Within r²SCAN, MnTiGe [#189] is found to have a titanium electric field gradient (V_zz) of -1.37 ×10²¹ V/m², an EFG asymmetry (Ti) of 0.97, a size of the Ti NMR quadrupolar coupling C_Q of 8.21 MHz, a frequency of the uppermost Ti NQR line of 1.58 MHz, a manganese electric field gradient (V_zz) of 1.21 ×10²¹ V/m² and an EFG asymmetry (Mn) of 0.34.

Zn2Ir4TiGe [#123] was studied in r²SCAN, where its ρλ along the worst axis equals 37.6 ×10⁻¹⁶ Ω m².

AgIr4La6 [#63] was studied in r²SCAN, where its density of electronic states at ε_F equals 0.54 per eV per atom.

BiGaCrO6 [P42nm] was studied in r²SCAN, where its average volume per atom equals 11 Å^3/atom.

tetragonal VLaO4 [#141] was studied in r²SCAN, where its band gap pressure coefficient equals -1.5 meV/GPa, its calculated band gap volume deformation potential equals 0.17 eV, its calculated V(∂E_g^dir/∂V) equals -0.90 eV and its incompressibility K equals 111 GPa. In experiments on VLaO4 (I41/amd), the bulk modulus is 93 GPa (nanostructure, high-pressure XRD).

C15 Pt2Pu was studied in r²SCAN, where its spontaneous magnetization equals 1.06 T and its Fermi-level spin polarization equals 52 %.

Ni8SiAs2 [#12] was studied in r²SCAN, where its stiffness coefficient c44 equals 65.0 GPa, its stiffness coefficient c55 equals 29.7 GPa, its stiffness coefficient c66 equals 58.5 GPa, its stiffness coefficient c15 equals -21.5 GPa, its stiffness coefficient c25 equals 19.3 GPa and its stiffness coefficient c35 equals 22.0 GPa.

KAsH [#12] was studied in r²SCAN, where its size of the As NMR quadrupolar coupling C_Q equals 272 MHz, its frequency of the uppermost As NQR line equals 139 MHz, its hydrogen electric field gradient (V_zz) equals 1.33 ×10²¹ V/m², its EFG asymmetry (H) equals 0.14, its size of the H NMR quadrupolar coupling C_Q equals 0.092 MHz and its frequency of the uppermost H NQR line equals 0.072 MHz.